Simulation summary

When the (100) face of CeCo2Si2 [I4/mmm] (3.9 Å thick film) is calculated with PBE, the WF is 4.01 eV.

We ran PBEsol on In4Al4P4Sb3As [Cm] and found that its theoretical density is 4.452 g/cm^3, its average nearest-neighbor distance is 2.482 Å, its unit-cell edge length a is 14.56 Å, its b lattice parameter is 8.405 Å, its cell parameter along the c axis is 8.428 Å and its lattice angle β of the conventional cell is 125.1 °.

We ran LDA on TaMoC2 [P-6m2] and found that its unit-cell edge length a is 2.930 Å and its cell parameter along the c axis is 5.634 Å.

As measured, the (111) surface of Pd (Fm-3m) has a work function of 5.68 eV (single crystal, (111) face, photoelectron threshold yield in ultrahigh vacuum). When the (111) face of palladium (6.8 Å thick film) is calculated with PBE, the WF is 5.24 eV.

We ran PBE on In2PSb [R-3m] and found that its volume per atom is 25.1 Å^3/atom.

We ran PBEsol on aluminium antimonide [Cmcm] and found that its DOS within ~0.2 eV of E_F is 0.323 states/eV per atom.

We ran PBEsol on the (010) surface of HfZrTiN3 [Imm2] (4.4 Å film) and found that its average nearest-neighbor distance is 2.140 Å, its film thickness t from the outermost nuclear positions is 2.438 Å and its minimum nearest-neighbour distance is 2.106 Å.

When a thin film exposing the (010) face of Ti2GaSi (thickness t ≈ 10 Å (ordered-cell indices), Al substitution at the outermost Ga sites) is calculated with PBE, the DOS within ~0.2 eV of E_F is 0.898 states/eV per atom, the electron spin polarization in an energy window around E_F is -6.06 % and the maximum site-projected spin moment is 0.572 μB.

We ran PBE on SnSiC2 [P3m1] and found that its formation enthalpy is 0.42 eV/atom.

As measured, ZrO2 (phase not stated) has a band gap of 5.83 eV. When polar orthorhombic zirconium(IV) oxide is calculated with HSE06@PBE, the calculated energy gap is 5.90 eV.

When the (001) face of B20 rhodium monogermanide (4.8 Å thick film) is calculated with PBE, the WF is 4.47 eV.

We ran PBE+D3(BJ) on a two-dimensional crystal of TaMoSe4 [Cm] (2-layer stack) and found that its cleavage energy E_cl is 0.64 J/m2.

We ran PBEsol on the (001) face of manganese monophosphide [Pnma] (8.7 Å thick film) and found that its surface energy σ is 2.45 J/m2.

When the (111) face of diamond (carbon) (hydrogen-terminated film, 6.2 Å thick) is calculated with PW91, the surface formation energy with respect to the bulk and H2 molecules is -1.031 J/m2.

When the (111) face of L12 lanthanum tristannide [Pm-3m] (8.3 Å thick film) is calculated with PBEsol (remark: doubtful), the DOS within ~0.2 eV of E_F is 0.661 states/eV per atom.

We ran PBE+D3(BJ) on the (100) face of InGa4As5 [Imm2] (8.3 Å thick film) (remark: doubtful: it includes the strain energy of another functional's geometry) and found that its surface energy σ is 0.75 J/m2.